{"compound": "pseudobrookite-type aluminum titanate", "method": "r²SCAN, harmonic", "r2SCAN frequency of the lowest optical mode at Γ (negative values denote imaginary frequencies) [cm⁻¹]": 167, "frequency of the top phonon branch at Γ at the r2SCAN level, ignoring LO-TO splitting [cm⁻¹]": 896, "lowest r2SCAN frequency of phonon modes that double the primitive cell (negative if imaginary) [cm⁻¹]": 89, "r²SCAN minimum phonon frequency (negative if imaginary, otherwise set to 0) [cm⁻¹]": 0, "maximum phonon frequency (r2SCAN) [cm⁻¹]": 957, "average phonon frequency (r2SCAN) [cm⁻¹]": 457}
{"compound": "monoclinic Mo₃C₂", "space_group": "C2/m", "method": "r²SCAN, harmonic", "r2SCAN frequency of the lowest optical mode at Γ (negative values denote imaginary frequencies) [cm⁻¹]": 96, "frequency of the top phonon branch at Γ at the r2SCAN level, ignoring LO-TO splitting [cm⁻¹]": 718, "minimum r2SCAN phonon frequency at cell-doubling zone-boundary points (negative if imaginary) [cm⁻¹]": 94, "r²SCAN minimum phonon frequency (negative if imaginary, otherwise set to 0) [cm⁻¹]": 0, "maximum phonon frequency (r2SCAN) [cm⁻¹]": 727, "average phonon frequency (r2SCAN) [cm⁻¹]": 341}
{"compound": "trigonal PS₂", "space_group": "P-3m1", "method": "r²SCAN+rVV10, harmonic", "r2SCAN frequency of the lowest optical mode at Γ (negative values denote imaginary frequencies) [cm⁻¹]": 239, "frequency of the top phonon branch at Γ at the r2SCAN level, ignoring LO-TO splitting [cm⁻¹]": 534, "minimum r2SCAN phonon frequency at cell-doubling zone-boundary points (negative if imaginary) [cm⁻¹]": 28, "r²SCAN minimum phonon frequency (negative if imaginary, otherwise set to 0) [cm⁻¹]": 0, "maximum phonon frequency (r2SCAN) [cm⁻¹]": 542, "average phonon frequency (r2SCAN) [cm⁻¹]": 242}
{"compound": "monoclinic TlBaMg₃V₃O₁₂", "space_group": "C2/c", "method": "r²SCAN, harmonic", "r2SCAN frequency of the lowest optical mode at Γ (negative values denote imaginary frequencies) [cm⁻¹]": 34, "frequency of the top phonon branch at Γ at the r2SCAN level, ignoring LO-TO splitting [cm⁻¹]": 903, "minimum r2SCAN phonon frequency at cell-doubling zone-boundary points (negative if imaginary) [cm⁻¹]": 32, "r²SCAN minimum phonon frequency (negative if imaginary, otherwise set to 0) [cm⁻¹]": 0, "maximum phonon frequency (r2SCAN) [cm⁻¹]": 920, "average phonon frequency (r2SCAN) [cm⁻¹]": 369}
{"compound": "trigonal CuBeAlO₃", "space_group": "P3m1", "method": "r²SCAN, harmonic", "r2SCAN frequency of the lowest optical mode at Γ (negative values denote imaginary frequencies) [cm⁻¹]": 142, "frequency of the top phonon branch at Γ at the r2SCAN level, ignoring LO-TO splitting [cm⁻¹]": 908, "minimum r2SCAN phonon frequency at cell-doubling zone-boundary points (negative if imaginary) [cm⁻¹]": 69, "r²SCAN minimum phonon frequency (negative if imaginary, otherwise set to 0) [cm⁻¹]": 0, "maximum phonon frequency (r2SCAN) [cm⁻¹]": 1009, "average phonon frequency (r2SCAN) [cm⁻¹]": 484}
{"compound": "orthorhombic TiBeB", "space_group": "Imma", "method": "r²SCAN, harmonic", "r2SCAN frequency of the lowest optical mode at Γ (negative values denote imaginary frequencies) [cm⁻¹]": 277, "frequency of the top phonon branch at Γ at the r2SCAN level, ignoring LO-TO splitting [cm⁻¹]": 898, "minimum r2SCAN phonon frequency at cell-doubling zone-boundary points (negative if imaginary) [cm⁻¹]": 93, "r²SCAN minimum phonon frequency (negative if imaginary, otherwise set to 0) [cm⁻¹]": 0, "maximum phonon frequency (r2SCAN) [cm⁻¹]": 899, "average phonon frequency (r2SCAN) [cm⁻¹]": 474}
{"compound": "orthorhombic ZrSn₂O₆", "space_group": "Cmmm", "method": "r²SCAN, harmonic", "r2SCAN frequency of the lowest optical mode at Γ (negative values denote imaginary frequencies) [cm⁻¹]": 63, "frequency of the top phonon branch at Γ at the r2SCAN level, ignoring LO-TO splitting [cm⁻¹]": 797, "minimum r2SCAN phonon frequency at cell-doubling zone-boundary points (negative if imaginary) [cm⁻¹]": 38, "r²SCAN minimum phonon frequency (negative if imaginary, otherwise set to 0) [cm⁻¹]": 0, "maximum phonon frequency (r2SCAN) [cm⁻¹]": 798, "average phonon frequency (r2SCAN) [cm⁻¹]": 373}
{"compound": "Li2TaNbO4", "space_group": "P-6m2", "method": "r²SCAN, harmonic", "r2SCAN frequency of the lowest optical mode at Γ (negative values denote imaginary frequencies) [cm⁻¹]": 63, "frequency of the top phonon branch at Γ at the r2SCAN level, ignoring LO-TO splitting [cm⁻¹]": 707, "minimum r2SCAN phonon frequency at cell-doubling zone-boundary points (negative if imaginary) [cm⁻¹]": 38, "r²SCAN minimum phonon frequency (negative if imaginary, otherwise set to 0) [cm⁻¹]": 0, "maximum phonon frequency (r2SCAN) [cm⁻¹]": 731, "average phonon frequency (r2SCAN) [cm⁻¹]": 384}
{"compound": "monoclinic RbLuF₄", "space_group": "P2₁/m", "method": "r²SCAN, harmonic", "r2SCAN frequency of the lowest optical mode at Γ (negative values denote imaginary frequencies) [cm⁻¹]": 17, "frequency of the top phonon branch at Γ at the r2SCAN level, ignoring LO-TO splitting [cm⁻¹]": 460, "minimum r2SCAN phonon frequency at cell-doubling zone-boundary points (negative if imaginary) [cm⁻¹]": -32, "r²SCAN minimum phonon frequency (negative if imaginary, otherwise set to 0) [cm⁻¹]": -32, "maximum phonon frequency (r2SCAN) [cm⁻¹]": 526}
{"compound": "monoclinic AgZn₃AuO₅", "space_group": "Cm", "method": "r²SCAN, harmonic", "r2SCAN frequency of the lowest optical mode at Γ (negative values denote imaginary frequencies) [cm⁻¹]": 21, "frequency of the top phonon branch at Γ at the r2SCAN level, ignoring LO-TO splitting [cm⁻¹]": 683, "minimum r2SCAN phonon frequency at cell-doubling zone-boundary points (negative if imaginary) [cm⁻¹]": 13, "r²SCAN minimum phonon frequency (negative if imaginary, otherwise set to 0) [cm⁻¹]": 0, "maximum phonon frequency (r2SCAN) [cm⁻¹]": 689, "average phonon frequency (r2SCAN) [cm⁻¹]": 308}
{"compound": "Na4Pd2O", "space_group": "P4/nmm", "method": "r²SCAN, harmonic", "r2SCAN frequency of the lowest optical mode at Γ (negative values denote imaginary frequencies) [cm⁻¹]": 44, "frequency of the top phonon branch at Γ at the r2SCAN level, ignoring LO-TO splitting [cm⁻¹]": 373, "minimum r2SCAN phonon frequency at cell-doubling zone-boundary points (negative if imaginary) [cm⁻¹]": 21, "r²SCAN minimum phonon frequency (negative if imaginary, otherwise set to 0) [cm⁻¹]": 0, "maximum phonon frequency (r2SCAN) [cm⁻¹]": 373, "average phonon frequency (r2SCAN) [cm⁻¹]": 176}
{"compound": "monoclinic Li₂Ni₁₉Si₆O₃₂", "space_group": "C2/m", "method": "harmonic phonons (r²SCAN, with PBEsol+U's Born charges)", "r2SCAN frequency of the lowest optical mode at Γ (negative values denote imaginary frequencies) [cm⁻¹]": 70, "frequency of the top phonon branch at Γ at the r2SCAN level, ignoring LO-TO splitting [cm⁻¹]": 930, "minimum r2SCAN phonon frequency at cell-doubling zone-boundary points (negative if imaginary) [cm⁻¹]": 38, "r²SCAN minimum phonon frequency (negative if imaginary, otherwise set to 0) [cm⁻¹]": 0, "maximum phonon frequency (r2SCAN) [cm⁻¹]": 930, "average phonon frequency (r2SCAN) [cm⁻¹]": 403}
{"compound": "triclinic TiSnF₆", "space_group": "P1", "method": "r²SCAN, harmonic", "r2SCAN frequency of the lowest optical mode at Γ (negative values denote imaginary frequencies) [cm⁻¹]": 29, "frequency of the top phonon branch at Γ at the r2SCAN level, ignoring LO-TO splitting [cm⁻¹]": 694, "minimum r2SCAN phonon frequency at cell-doubling zone-boundary points (negative if imaginary) [cm⁻¹]": 18, "r²SCAN minimum phonon frequency (negative if imaginary, otherwise set to 0) [cm⁻¹]": 0, "maximum phonon frequency (r2SCAN) [cm⁻¹]": 722, "average phonon frequency (r2SCAN) [cm⁻¹]": 263}
{"compound": "hexagonal Ta₂V₃Ge", "space_group": "P6₃/mmc", "method": "r²SCAN, harmonic", "r2SCAN frequency of the lowest optical mode at Γ (negative values denote imaginary frequencies) [cm⁻¹]": 81, "frequency of the top phonon branch at Γ at the r2SCAN level, ignoring LO-TO splitting [cm⁻¹]": 369, "minimum r2SCAN phonon frequency at cell-doubling zone-boundary points (negative if imaginary) [cm⁻¹]": 51, "r²SCAN minimum phonon frequency (negative if imaginary, otherwise set to 0) [cm⁻¹]": 0, "maximum phonon frequency (r2SCAN) [cm⁻¹]": 369, "average phonon frequency (r2SCAN) [cm⁻¹]": 184}
{"compound": "monoclinic Sc₂OSe₂", "space_group": "C2/m", "method": "r²SCAN+rVV10, harmonic", "r2SCAN frequency of the lowest optical mode at Γ (negative values denote imaginary frequencies) [cm⁻¹]": 63, "frequency of the top phonon branch at Γ at the r2SCAN level, ignoring LO-TO splitting [cm⁻¹]": 593, "minimum r2SCAN phonon frequency at cell-doubling zone-boundary points (negative if imaginary) [cm⁻¹]": 30, "r²SCAN minimum phonon frequency (negative if imaginary, otherwise set to 0) [cm⁻¹]": 0, "maximum phonon frequency (r2SCAN) [cm⁻¹]": 662, "average phonon frequency (r2SCAN) [cm⁻¹]": 231}
{"compound": "PbPt6O8", "space_group": "Pm-3", "method": "r²SCAN, harmonic", "r2SCAN frequency of the lowest optical mode at Γ (negative values denote imaginary frequencies) [cm⁻¹]": 94, "frequency of the top phonon branch at Γ at the r2SCAN level, ignoring LO-TO splitting [cm⁻¹]": 632, "minimum r2SCAN phonon frequency at cell-doubling zone-boundary points (negative if imaginary) [cm⁻¹]": 41, "r²SCAN minimum phonon frequency (negative if imaginary, otherwise set to 0) [cm⁻¹]": 0, "maximum phonon frequency (r2SCAN) [cm⁻¹]": 639, "average phonon frequency (r2SCAN) [cm⁻¹]": 325}
{"compound": "Gd2W3O12", "space_group": "P213", "method": "harmonic phonons (r²SCAN, with PBEsol+U's Born charges)", "r2SCAN frequency of the lowest optical mode at Γ (negative values denote imaginary frequencies) [cm⁻¹]": 31, "frequency of the top phonon branch at Γ at the r2SCAN level, ignoring LO-TO splitting [cm⁻¹]": 1010, "minimum r2SCAN phonon frequency at cell-doubling zone-boundary points (negative if imaginary) [cm⁻¹]": 28, "r²SCAN minimum phonon frequency (negative if imaginary, otherwise set to 0) [cm⁻¹]": 0, "maximum phonon frequency (r2SCAN) [cm⁻¹]": 1010, "average phonon frequency (r2SCAN) [cm⁻¹]": 357}
{"compound": "VCoGa2", "space_group": "Pnma", "method": "r²SCAN, harmonic", "r2SCAN frequency of the lowest optical mode at Γ (negative values denote imaginary frequencies) [cm⁻¹]": 61, "frequency of the top phonon branch at Γ at the r2SCAN level, ignoring LO-TO splitting [cm⁻¹]": 310, "minimum r2SCAN phonon frequency at cell-doubling zone-boundary points (negative if imaginary) [cm⁻¹]": 50, "r²SCAN minimum phonon frequency (negative if imaginary, otherwise set to 0) [cm⁻¹]": 0, "maximum phonon frequency (r2SCAN) [cm⁻¹]": 310, "average phonon frequency (r2SCAN) [cm⁻¹]": 181}
{"compound": "pyrite-type platinum diantimonide", "system": "element: Sb", "method": "r²SCAN+rVV10, harmonic", "r2SCAN frequency of the lowest optical mode at Γ (negative values denote imaginary frequencies) [cm⁻¹]": 80, "frequency of the top phonon branch at Γ at the r2SCAN level, ignoring LO-TO splitting [cm⁻¹]": 203, "minimum r2SCAN phonon frequency at cell-doubling zone-boundary points (negative if imaginary) [cm⁻¹]": 56, "r²SCAN minimum phonon frequency (negative if imaginary, otherwise set to 0) [cm⁻¹]": 0, "maximum phonon frequency (r2SCAN) [cm⁻¹]": 210, "average phonon frequency (r2SCAN) [cm⁻¹]": 144, "lab value": "highest zone-centre phonon 202 cm⁻¹ (single crystal, 295 K, far-infrared reflectivity)"}
{"compound": "WC-type osmium monoboride", "method": "r²SCAN, harmonic", "r2SCAN frequency of the lowest optical mode at Γ (negative values denote imaginary frequencies) [cm⁻¹]": 568, "frequency of the top phonon branch at Γ at the r2SCAN level, ignoring LO-TO splitting [cm⁻¹]": 585, "minimum r2SCAN phonon frequency at cell-doubling zone-boundary points (negative if imaginary) [cm⁻¹]": 130, "r²SCAN minimum phonon frequency (negative if imaginary, otherwise set to 0) [cm⁻¹]": 0, "maximum phonon frequency (r2SCAN) [cm⁻¹]": 761, "average phonon frequency (r2SCAN) [cm⁻¹]": 388}
{"compound": "TlBiHf2(BO3)4", "space_group": "P-1", "method": "r²SCAN, harmonic", "r2SCAN frequency of the lowest optical mode at Γ (negative values denote imaginary frequencies) [cm⁻¹]": 23, "frequency of the top phonon branch at Γ at the r2SCAN level, ignoring LO-TO splitting [cm⁻¹]": 1378, "minimum r2SCAN phonon frequency at cell-doubling zone-boundary points (negative if imaginary) [cm⁻¹]": -64, "r²SCAN minimum phonon frequency (negative if imaginary, otherwise set to 0) [cm⁻¹]": -64, "maximum phonon frequency (r2SCAN) [cm⁻¹]": 1429}
{"compound": "tetragonal AgCuIn₂Te₄", "space_group": "I-42m", "system": "element: Cu", "method": "r²SCAN+rVV10, harmonic", "r2SCAN frequency of the lowest optical mode at Γ (negative values denote imaginary frequencies) [cm⁻¹]": 35, "frequency of the top phonon branch at Γ at the r2SCAN level, ignoring LO-TO splitting [cm⁻¹]": 179, "minimum r2SCAN phonon frequency at cell-doubling zone-boundary points (negative if imaginary) [cm⁻¹]": 27, "r²SCAN minimum phonon frequency (negative if imaginary, otherwise set to 0) [cm⁻¹]": 0, "maximum phonon frequency (r2SCAN) [cm⁻¹]": 190, "average phonon frequency (r2SCAN) [cm⁻¹]": 110}
{"compound": "rhombohedral SiO₂ (silica)", "space_group": "R32", "system": "element: O", "method": "r²SCAN, harmonic", "r2SCAN frequency of the lowest optical mode at Γ (negative values denote imaginary frequencies) [cm⁻¹]": 46, "frequency of the top phonon branch at Γ at the r2SCAN level, ignoring LO-TO splitting [cm⁻¹]": 1164, "minimum r2SCAN phonon frequency at cell-doubling zone-boundary points (negative if imaginary) [cm⁻¹]": 20, "r²SCAN minimum phonon frequency (negative if imaginary, otherwise set to 0) [cm⁻¹]": 0, "maximum phonon frequency (r2SCAN) [cm⁻¹]": 1247, "average phonon frequency (r2SCAN) [cm⁻¹]": 569, "lab value": "SiO2 (P42/mnm): highest zone-centre phonon 966.2 cm⁻¹ (Raman)"}
{"compound": "monoclinic Ca₃Ni₈ScO₁₆", "space_group": "Pm", "method": "r²SCAN, harmonic", "r2SCAN frequency of the lowest optical mode at Γ (negative values denote imaginary frequencies) [cm⁻¹]": 85, "frequency of the top phonon branch at Γ at the r2SCAN level, ignoring LO-TO splitting [cm⁻¹]": 611, "minimum r2SCAN phonon frequency at cell-doubling zone-boundary points (negative if imaginary) [cm⁻¹]": -89, "r²SCAN minimum phonon frequency (negative if imaginary, otherwise set to 0) [cm⁻¹]": -164, "maximum phonon frequency (r2SCAN) [cm⁻¹]": 611}